Simulation summary

DFT (PBEsol) predicts that ScInS₂ (scandium indium sulfide) in P6₃/mmc, #194 (remark: doubtful: the gap is so narrow that the bands may be inverted) has an effective mass of electrons of 0.38 m0.

DFT (PBEsol) gives Ba₂SrWO₆ (barium strontium tungsten oxide) in C2/m, #12 (+0.75% equibiaxial strain in (010)) a calculated band gap of 2.84 eV.

DFT (PBEsol) gives TiMoGe2Si2 in F222 (remark: without LO-TO splitting) a highest phonon wavenumber at q = 0 (without LO–TO splitting) of 397 cm-1.

vdW-DF gives RuCo₄Ni intermetallic in Amm2, #38 (remark: doubtful: it includes the strain energy of another functional's geometry) a formation enthalpy of 0.14 eV atom⁻¹.

DFT (r2SCAN) gives RbYIn₂I₆ (rubidium yttrium indium iodide) in R3, #146 (remark: doubtful) an effective mass of electrons of 1.82 m0.

rVV10 predicts that VW₃S₆Te₂ in Imm2, #44 has a formation enthalpy of -0.67 eV atom⁻¹.

PET-OMat-S (machine-learned potential) gives CuSn₂Sb₃ (copper tin antimonide) in Cm, #8 (+1% equibiaxial strain in (001)) a cell volume per atom of 33.0 Å³/atom.

hybrid DFT (HSE06) predicts that Li₂AgF₃ (lithium silver fluoride) in P-3m1, #164 has an effective mass of electrons of 1.13 m0.

hybrid DFT (HSE06) predicts that Sr₄N₂HCl in R-3m, #166 has a calculated band gap of 2.89 eV.

r²SCAN+D3(BJ) predicts that HSbS₂ in C2/m, #12 has a lattice parameter a of 14.55 Å, a b-axis lattice constant of 3.891 Å, a c lattice constant of 5.928 Å, a mass density of 3.720 g cm⁻³, an average nearest-neighbour interatomic distance of 1.887 Å and a conventional-cell β of 95.96 degrees.

BEEF-vdW predicts that Hf2VPt in P4/mmm has an incompressibility of 157 GPa.

MACE-MPA-0 (machine-learned potential) predicts that Mg₆O₅Se in C2/m, #12 has a shear modulus (VRH average) of 61.55 GPa, a VRH Young's modulus of 156.1 GPa, a ν_VRH of 0.268, an isotropic aggregate V_P of 7.262 km s⁻¹, a polycrystalline transverse sound velocity of 4.087 km s⁻¹ and a Debye temperature from elastic wave velocities of 600.7 K.

DFT (r2SCAN) gives Cu₂Cr₃VS₈ (copper chromium vanadium sulfide) in R-3m, #166 a polycrystalline transverse sound velocity of 2.655 km s⁻¹ and a Debye temperature from elastic wave velocities of 346.1 K.

DFT (LDA) gives Li₂CN₂ in I4/mmm, #139 a hole effective mass m_h* harmonically averaged over directions of 1.042 m0.

vdW-DF-cx gives Ca₂W₂N₅ (calcium tungsten nitride) in C2/m, #12 (sheared by +1.5% between the [010] and [001] axes) a calculated band gap of 0.00 eV.

r²SCAN+D3(BJ) gives C₇H₄Cl₂O in P2₁, #4 (+3% equibiaxial strain in (001)) a cell volume per atom of 12.6 Å³/atom. In the lab, unstrained C7H4Cl2O (P21) shows a volume of 12.56 Å³/atom (120 K, diffraction).

GW (G0W0@HSE06) predicts that Na₄CdAs₂ (sodium cadmium arsenide) in R-3m, #166 has a calculated band gap of 1.61 eV.

DFT (r2SCAN) predicts that Rb₄CdZnSn₂ intermetallic in C2/m, #12 has a formation enthalpy of -0.26 eV atom⁻¹.

TPSS gives In₂NiIr₂Zr₃Mg in Amm2, #38 a DOS within ~0.2 eV of E_F of 0.636 states/eV per atom.

MS-PBEl predicts that HfCr₂C₂ (hafnium chromium carbide) in R-3m, #166 (in the unit cell of HfW₂C₂) has a DOS within ~0.2 eV of E_F of 0.583 states/eV per atom, a degree of spin polarisation around E_F of 36.57 % and a highest spin moment of any atom of 2.251 Bohr magnetons.

DFT (PBEsol) gives SrGa₂ intermetallic in P6/mmm, #191 ([1-100] axis strained uniaxially by +4.5%) (remark: doubtful) a strain-induced change in total energy of 16.41 meV/atom.

DFT (PBEsol) predicts that D019 Fe₃Ge ([0001] axis strained uniaxially by -1.2%) has a cell volume per atom of 11.5 Å³/atom. Experiment gives unstrained Fe3Ge (P63/mmc) a volume of 12.21 Å³/atom (diffraction).

hybrid DFT (HSE06) predicts that TaVTi2Se8 in P-1 has a DOS within ~0.4 eV of E_F of 0.138 states/eV per atom, a degree of spin polarisation around E_F of 7.97 % and a highest spin moment of any atom of 1.846 Bohr magnetons.

hybrid DFT (HSE06) gives Pb₂SnS₃ (lead tin sulfide) in Immm, #71 (optimized from an Immm cell) a cell volume per atom of 26.1 Å³/atom.